r2SCAN meta-GGA run on Al1 In2 N3 [I-4m2, No. 119], (001) in-plane biaxial strain of +1.5% finished: ε⊥ (normal to the (001) plane) = -1.927 %
DFT-LDA run on Au1 Bi1 Sn1 [P3m1, No. 156] finished: electronic DOS in a window of about ±0.2 eV centered on the Fermi energy = 0.453 states/eV per atom, mean carrier speed at the Fermi energy = 11.05 10⁵ m/s
r2SCAN meta-GGA run on Ag2 Ca3 Mg1 [P4/mmm, No. 123] finished: ΔEf = -0.21 eV/atom
TM run on FeSi [Pm-3m], +2% biaxial strain in the (110) plane finished: V/N = 10.4 Å^3/atom
MACE-MPA-0 (machine-learned potential) run on Al1 Ga2 N2 Sb1 [P3m1, No. 156] (remark: doubtful: the cell is unstable against strain in DFT) finished: elastic stiffness coefficient c44 = 8.94 GPa, Poisson's ratio (Hill) = 0.316
r2SCAN meta-GGA run on Ag1 Au1 Ca1 Ge1 Te4 [I-4, No. 82] finished: electron effective mass m* = 0.10 m_e
PET-MAD-S 1.6 (machine-learned potential) run on Cd1 Pd2 Pt1 [P4/mmm, No. 123] finished: arithmetic mean of the Voigt and Reuss shear moduli = 39.05 GPa, Young's modulus (Voigt–Reuss–Hill average) = 108.1 GPa, elastic stiffness coefficient c11 = 178.6 GPa, elastic stiffness coefficient c12 = 139.6 GPa, elastic stiffness coefficient c13 = 144.8 GPa, elastic stiffness coefficient c33 = 186.2 GPa
PET-OMat-S (machine-learned potential) run on B2 Eu1 [I4/mmm, No. 139] (remark: not the ground state) finished: lowest optical-branch frequency at the BZ center (negative for an imaginary mode) = 143.7 cm^-1
TPSS run on wurtzite cadmium selenide [P6_3mc, No. 186], (10-10) in-plane biaxial strain of -1% finished: V/N = 29.5 Å^3/atom [experimental value: unstrained CdSe (P63mc): volume 28.05 Å³/atom (diffraction)]
MACE-MPA-0 (machine-learned potential) run on YAgSe2 [P2/m] finished: lowest optical-branch frequency at the BZ center (negative for an imaginary mode) = 36.94 cm^-1
B1WC run on F9 Lu2 Sc1 [R-3, No. 148] (remark: doubtful: it includes the strain energy of another functional's geometry) finished: ΔE_mix vs. P-3m1 LuF3 and P-3m1 ScF3 = 4.566 meV atom⁻¹
PET-OMAD-S (machine-learned potential) run on Nb2 Pd1 Pt3 Ti6 [I4mm, No. 107] finished: V/N = 15.7 Å^3/atom
r2SCAN+D3(BJ)-ATM run on BeZn3STe3 [R3m] finished: lowest optical-branch frequency at the BZ center (negative for an imaginary mode) = 64.40 cm^-1, average electronic part of the relative permittivity = 7.119, orientationally averaged refractive index in the long-wavelength limit = 2.668
r2SCAN meta-GGA run on LaLu4AgS8 [R3m] (remark: without LO-TO splitting) finished: highest optical phonon frequency at Γ = 344 cm^-1
DFT (PBEsol) run on As1 In3 P1 Sb1 [Cm, No. 8] finished: ΔEf = -0.12 eV/atom
TM run on Mg1 O1 Y3 [Pm-3m, No. 221] finished: ΔEf = -1.29 eV/atom
rVV10 run on Sb2AsS2 [C2/m], at 2 GPa (remark: without LO-TO splitting) finished: highest optical phonon frequency at Γ = 300 cm^-1
DFT (PBEsol) run on Br1 La1 O2 Pb1 [I4mm, No. 107], (001) in-plane biaxial strain of +1% finished: lowest optical-branch frequency at the BZ center (negative for an imaginary mode) = 62.22 cm^-1, average electronic part of the relative permittivity = 5.183, orientationally averaged refractive index in the long-wavelength limit = 2.277, signed birefringence (nε − nω) = -0.107
r2SCAN-L run on Al2 Cu1 [Pmmm, No. 47] (remark: doubtful: it relaxed to a cell whose proportions differ from the given one's by over 8%) finished: V/N = 14.2 Å^3/atom [experimental value: Al2 Cu1 (I4/mcm): volume 14.96 Å³/atom (diffraction)]
r2SCAN meta-GGA run on Cd2 S3 Se2 Zn3 [Imm2, No. 44], (010) in-plane biaxial strain of +3% (remark: without LO-TO splitting) finished: highest optical phonon frequency at Γ = 298 cm^-1
r2SCAN meta-GGA run on A15 Ti3Au finished: electron-phonon resistivity at 300 K = 43.4 μΩ cm
DFT (PBEsol) run on Li3PTeSe3 [Cm], +1.5% biaxial strain in the (100) plane, other dimensions held (remark: without LO-TO splitting) finished: highest optical phonon frequency at Γ = 414 cm^-1
r2SCAN meta-GGA run on Ac1 As2 N2 P1 Zn2 [Fmm2, No. 42] (remark: doubtful: the cell and its end members may not have kept one structure) finished: ΔE_mix vs. I-42m AcZn2PN4 and I-42m AcZn2PAs4 = 180.6 meV atom⁻¹
r2SCAN meta-GGA run on Zn2SiO4 [Cmmm] finished: ΔEf = -2.06 eV/atom [experimental value: Zn2SiO4 (R-3): formation enthalpy -1643.1 kJ/mol (298 K)]
DFT-LDA run on ordered Mo0.25W0.75 [Immm, No. 71], (010) in-plane biaxial strain of +2% finished: electronic DOS in a window of about ±0.2 eV centered on the Fermi energy = 0.505 states/eV per atom, mean carrier speed at the Fermi energy = 7.263 10⁵ m/s, strain energy Es = 19.86 meV atom⁻¹, mean in-plane stress σ∥ (positive = tensile) = 9.951 GPa
HSE06 hybrid DFT run on germanium(IV) sulfide [I-42d, No. 122] finished: V/N = 24.7 Å^3/atom [experimental value: volume 22.88 Å³/atom (diffraction)]
rSCAN run on SrZnInAl2 [Imm2] finished: V/N = 22.5 Å^3/atom
v2-sregTM run on barium zincate [P3_121, No. 152] finished: calculated lowest direct bandgap = 2.446 eV
r2SCAN meta-GGA run on Cu3 Pd1 [Cmcm, No. 63], at the lattice parameters of PdZn3 finished: λe-ph = 0.183, mean free path le of conduction electrons at 300 K = 20.77 nm
PET-OMAD-S (machine-learned potential) run on Br6 Cs1 Li1 Rb1 Rh1 [P3m1, No. 156], (11-20) in-plane biaxial strain of +1.5% finished: V/N = 30.8 Å^3/atom
ωB97X run on CsKMg2SbAs [Imm2] finished: calculated energy band gap = 5.21 eV
HSE06 hybrid DFT run on CaWO4 [I41/a], at 6 GPa finished: V/N = 12.3 Å^3/atom [experimental value: CaWO4 (I41/a) at ambient pressure: volume 13.03 Å³/atom (diffraction)]